DFT results

We ran r2SCAN+rVV10 on a two-dimensional crystal of BP (P63/mmc) (N = 3 layers) and found that its average nearest-neighbor distance is 1.849 Å, its vertical distance between the top and bottom atoms is 7.373 Å and its average interlayer spacing is 3.686 Å.

When a (0 1 0)-oriented surface of ThTi2O6 (C2/m) (7.6 Å thick layer) is calculated with hybrid DFT (HSE06), the computed minimum direct band gap is 4.768 eV.

When F substituting for O (next to 2 Zr) in HfZrO4 (P-4m2) (12.5% F) is calculated with HSE06@PBE (remark: doubtful), the total magnetization of the cell is 1 Bohr magnetons.

We ran PET-OMat-S (machine-learned potential) on Pt6SeS5Te6 (P31m) (remark: doubtful: it includes the strain energy of another functional's geometry) and found that its alloy formation enthalpy from the P-3m1 parent compounds PtSTe and PtSeTe is 1.680 meV atom⁻¹.

We ran MACE-MPA-0 (machine-learned potential) on CdInAlO4 (R3m) (remark: without LO-TO splitting) and found that its highest phonon wavenumber at q = 0 (without LO–TO splitting) is 635 cm⁻¹.

When a (0001)-oriented surface of ilmenite-type MgTiO3 (4.6 Å thick layer) is calculated with HSEsol, the computed minimum direct band gap is 5.102 eV. Measurements on bulk MgTiO3 (R-3) find a band gap of 3.7 eV (298 K).

We ran DFT (PBEsol) on a neutral Li-on-Ag antisite in LiAgO (P-42m) (24-atom cell, from the pure elements) (remark: doubtful: it includes the strain energy of another functional's geometry) and found that its formation energy is -2.21 eV.

When the (101) surface of ε-TiH2 (I4/mmm) (10.2 Å film) is calculated with DFT (r2SCAN), the workfunction is 4.08 eV.

When CoAg3Al6 (P3m1) is calculated with optB88-vdW, the mean density of states in a window of roughly ±0.4 eV centred on EF is 0.238 states/eV per atom.

We ran DFT (PBE) on a neutral Mo vacancy in MoB4 (Immm) (25-atom cell, B-rich) and found that its formation energy is 3.96 eV.

We ran DFT (LDA) on Sn_Mo in HfMoCN (P3m1) (25% Sn-doped) and found that its unit cell dimension a is 3.022 Å, its cell length c is 5.684 Å, its doped-site bond distance d_avg, averaged over the 6 nearest neighbours is 2.333 Å and its per-atom volume change ΔV/V0 is 4.439 %.

When LiCuAl10O16 (P2/m) is calculated with HSEsol (remark: doubtful: it includes the strain energy of another functional's geometry), the alloy formation enthalpy from the Pmna parent compounds LiAl5O8 and CuAl5O8 is 2.774 meV atom⁻¹.

We ran DFT (PBEsol) on ZrGeO4 (Cmmm) and found that its volume is 11.1 Å³ per atom. Experimentally, ZrGeO4 (I41/a) has a volume of 10.41 Å³/atom (diffraction).

When a (11-20)-oriented surface of CrSe (P63/mmc) (3.7 Å thick layer) is calculated with DFT (PBE) (remark: not the ground state), the workfunction is 4.01 eV.

When a sheet of 1T-FeCl2 (P-3m1) (2 layers) is calculated with rev-vdW-DF2, the workfunction is 5.69 eV.

We ran DFT (PBE) on V_Ga^{0} (site 2 of 2) in LiCdGa2 (P2/m) (24-atom cell, chemical potentials of the pure elements) (remark: doubtful: it includes the strain energy of another functional's geometry) and found that its formation energy is 0.39 eV.

When O substituting for N (site 2 of 6) in GaAl5N6 (Cm) (1 in 18) is calculated with DFT (PBE), the computed maximum bandgap in the neighbourhood of the Fermi energy is 2.898 eV and the computed E_LUMO − E_HOMO is 0.000 eV.

We ran DFT (PBEsol) on Si_B (site 3 of 5) in B5AlSb6 (P3m1) (1 out of 20) and found that its unit cell dimension a is 3.782 Å, its cell length c is 19.10 Å, its doped-site bond distance d_avg, averaged over the 4 nearest neighbours is 2.515 Å and its per-atom volume change ΔV/V0 is 1.856 %.

We ran SevenNet-0 (machine-learned potential) on a (0 1 0)-oriented surface of HfSiO4 (Cmmm) (6.5 Å thick layer) and found that its surface formation energy is 0.93 J/m^2.

When a two-dimensional crystal of Sn2GeTe5Se is calculated with PBE+D3(BJ) (remark: doubtful), the workfunction is 5.07 eV.

When Ta4AsP3 (C2) is calculated with DFT (PBE), the Voigt–Reuss–Hill shear modulus is 117.5 GPa, the E_VRH is 294.2 GPa, the highest Γ-point phonon frequency of the simulation cell is 402.1 cm⁻¹, the alloy formation enthalpy from the I41md parent compounds TaAs and TaP is 12.08 meV atom⁻¹, the νH is 0.252 and the vL (polycrystal) is 5.584 km s⁻¹.

We ran DFT (PBEsol) on Re substituting for Nb in rhombohedral KNbO3 (R3m) (1 in 7) and found that its computed maximum bandgap in the neighbourhood of the Fermi energy is 1.317 eV and its computed E_LUMO − E_HOMO is 0.000 eV.

We ran r2SCAN+rVV10 on Sn4Pt4S4SbSe11 (P3m1) and found that its mean density of states in a window of roughly ±0.4 eV centred on EF is 0.239 states/eV per atom.

We ran TPSS on Mg2Mn3O8 (C2/m) and found that its highest spin moment of any atom is 2.760 Bohr magnetons.